Simulation summary

Formula & Space group & System & Method & Remark & Result & experiment \\
\hline
Ba2CdCaSe4 & P2/m & on the lattice of Ba2SrCaSe4 & HSE06 & - & computed smallest direct gap 2.059 eV & - \\
Bi2O2Te & I4/mmm & - & HSE06 & - & unit-cell edge length a 3.967 Å; unit cell dimension c 12.76 Å; crystallographic density D$_x$ 9.554 g/cm³; ⟨d$_{NN}$⟩ 2.549 Å; average distance from Te to its 22 nearest neighbors 3.734 Å & a = 3.98, c = 12.7 Å (tetragonal layered) \\
Sr4PbS5 & I4/mmm & - & PBEsol & - & elastic stiffness constant C$_{13}$ 18.44 GPa; elastic stiffness constant C$_{33}$ 126.2 GPa; elastic stiffness constant C$_{44}$ 22.62 GPa; ν$_{VRH}$ 0.248; aggregate compressional wave velocity V$_P$ 4.677 km/s; isotropic aggregate V$_S$ 2.708 km/s & - \\
In$_3$B$_3$AlAs$_7$ & R3m & - & PBEsol & - & crystallographic density D$_x$ 5.288 g/cm³; ⟨d$_{NN}$⟩ 2.273 Å; unit-cell edge length a 3.847 Å; unit cell dimension c 68.21 Å; average distance from the B site to its 4 nearest neighbors 2.241 Å & - \\
GePtO$_4$ & I4$_1$md & - & vdW-DF-C09 & - & electron band mass 0.43 m₀ & - \\
SbSAt & P21/m & - & PBEsol & without LO-TO splitting & top zone-centre optical mode 274 cm^-1 & - \\
rhombohedral double perovskite Ba$_2$BiSbO$_6$ & - & on the lattice of Sr2BiSbO6 & HSE06 & - & lowest zone-center optical phonon frequency (negative if imaginary) 51.79 cm^-1 & - \\
Nb$_6$WPt & I4/mmm & - & MACE-MPA-0 (machine-learned potential) & - & polycrystalline shear modulus in the Voigt-Reuss-Hill approximation 58.05 GPa; Hill-averaged Young's modulus 160.5 GPa; elastic stiffness constant C$_{11}$ 304.2 GPa; elastic stiffness constant C$_{12}$ 200.0 GPa; elastic stiffness constant C$_{13}$ 175.4 GPa; elastic stiffness constant C$_{33}$ 341.4 GPa & - \\
CuGaAl & P4/nmm & - & rVV10 & - & electronic density of states near the Fermi level (within about 0.2 eV) 0.316 states/eV per atom; relative total energy (F-43m phase taken as zero) -3.78 meV atom⁻¹ & - \\
FeCo$_2$Pt$_6$Ni$_3$ & C2/m & - & optB88-vdW & doubtful: it includes the strain energy of another functional's geometry & energy of mixing ΔE$_{mix}$ (reference states: FePt$_2$Ni and CoPt$_2$Ni, both in space group P4/mmm) 3.464 meV atom⁻¹ & - \\
Ta$_3$PtB$_4$ & Pmmm & - & PET-OMat-S (machine-learned potential) & without LO-TO splitting & top zone-centre optical mode 752 cm^-1 & - \\
LaIr$_2$B$_2$C & I4/mmm & - & HSE06 & - & ΔH$_f$ -0.64 eV atom⁻¹ & - \\
InAl$_4$GaN$_6$ & Cm & - & r2SCAN & - & ΔH$_f$ -1.20 eV atom⁻¹ & - \\
Li3TaO4 & C2/m & -2% biaxial strain in the (001) plane & r2SCAN & - & V/N 9.0 Å³ per atom & unstrained Li3TaO4 (C2/c): volume = 9.43 Å³/atom (293 K, diffraction) \\
HfNi2Si2 & I4/mmm & at 15 GPa & PBEsol & - & V/N 12.4 Å³ per atom & - \\
Y$_3$AlO & Pm-3m & - & BEEF-vdW & - & electronic density of states near the Fermi level (within about 0.2 eV) 0.617 states/eV per atom; polycrystalline shear modulus in the Voigt-Reuss-Hill approximation 50.55 GPa; Hill-averaged Young's modulus 126.6 GPa; elastic stiffness constant C$_{11}$ 152.6 GPa; elastic stiffness constant C$_{12}$ 51.28 GPa; elastic stiffness constant C$_{44}$ 50.48 GPa & - \\